r2SCAN+rVV10 run on C12H13BrO2 (space group No. 5) finished: cell volume per atom = 9.5 Å³/atom
r2SCAN+rVV10 run on ordered WTe0.5Se1.5 (space group No. 6) finished: cell volume per atom = 22.9 Å³/atom
r2SCAN+rVV10 run on K4Pu3TiTe8 (space group No. 166) finished: cell volume per atom = 35.0 Å³/atom
r²SCAN run on ordered Hf0.75Zr0.25Pt (space group No. 6) finished: cell volume per atom = 18.8 Å³/atom
r²SCAN run on Y4RuIr2 (space group R-3m) finished: cell volume per atom = 22.3 Å³/atom
r²SCAN run on ScTa2C2 (space group C2/c) finished: cell volume per atom = 13.6 Å³/atom
r2SCAN+rVV10 run on BaRhBi3 (space group No. 107) finished: cell volume per atom = 29.6 Å³/atom
r2SCAN+rVV10 run on Rb2KAg3As2 (space group R-3m) finished: cell volume per atom = 28.7 Å³/atom
r²SCAN run on PbY2CdO6 (space group No. 146) finished: cell volume per atom = 14.4 Å³/atom
r²SCAN run on Sr2Rh5Si4 (space group No. 69) finished: cell volume per atom = 17.8 Å³/atom
r2SCAN+rVV10 run on BaAlBi2 (space group No. 63) finished: cell volume per atom = 33.5 Å³/atom
r2SCAN+U run on SrAg2NiF6 (space group No. 14) finished: cell volume per atom = 14.4 Å³/atom
r²SCAN run on Ti5Nb2Mo5 (space group C2/m) finished: cell volume per atom = 16.3 Å³/atom
r²SCAN run on Ca2HfRuO6 (space group No. 14) finished: cell volume per atom = 12.0 Å³/atom
r²SCAN run on ZrNiRhPt (space group No. 47) finished: cell volume per atom = 14.8 Å³/atom
r2SCAN+U run on PtCr2O6 (space group No. 58) finished: cell volume per atom = 10.4 Å³/atom
r2SCAN+rVV10 run on C11H12F2O4 (space group No. 5) finished: cell volume per atom = 8.7 Å³/atom
r²SCAN run on Ti3Cu4 (space group No. 139) finished: cell volume per atom = 13.7 Å³/atom [measured: volume = 13.86 Å³/atom (diffraction)]
r²SCAN run on Sc5ZrRu4 (space group No. 123) finished: cell volume per atom = 17.9 Å³/atom
r²SCAN run on Mn6SiB2 (space group No. 71) finished: cell volume per atom = 10.5 Å³/atom
r2SCAN+rVV10 run on Hg3SiTe2F6 (space group No. 12) finished: cell volume per atom = 19.0 Å³/atom
r²SCAN run on Hf3Ni2AuZn3 (space group No. 189) finished: cell volume per atom = 16.0 Å³/atom
r²SCAN run on Ta5Nb4Fe (space group No. 123) finished: cell volume per atom = 17.3 Å³/atom
r2SCAN+U+rVV10 run on K3Mo2Cl9 (space group No. 176) finished: cell volume per atom = 26.5 Å³/atom [measured: volume = 25.91 Å³/atom (diffraction)]
r2SCAN+rVV10 run on FrLaS2 (space group R-3m) finished: cell volume per atom = 33.1 Å³/atom
r2SCAN+rVV10 run on Y2BrCl2 (space group No. 12) finished: cell volume per atom = 26.6 Å³/atom
r²SCAN run on Sc5Co2RhIn2 (space group P4/mbm) finished: cell volume per atom = 18.8 Å³/atom
r²SCAN run on BaScBS4 (space group No. 11) finished: cell volume per atom = 21.1 Å³/atom
r²SCAN run on Sr5Ru2N7 (space group No. 2) finished: cell volume per atom = 17.3 Å³/atom
r²SCAN run on SrRh (space group No. 194) finished: cell volume per atom = 27.3 Å³/atom
r²SCAN run on NaZnPOS3 (space group No. 1) finished: cell volume per atom = 20.6 Å³/atom
r2SCAN+rVV10 run on Y6ScTe8 (space group Fm-3m) finished: cell volume per atom = 30.3 Å³/atom